Benchmark for MgB9N (R-3m)

Density
- calculated, r2SCAN: 2.6 g/cm³
- calculated, HSE06: 2.62 g/cm³
- expt.: 2.57 g/cm³ (trigonal, X-ray density from lattice parameters)

Volume
- calculated, HSE06: 7.82 Å³/atom
- calculated, r2SCAN: 7.87 Å³/atom
- expt.: 7.96 Å³/atom (293 K, diffraction)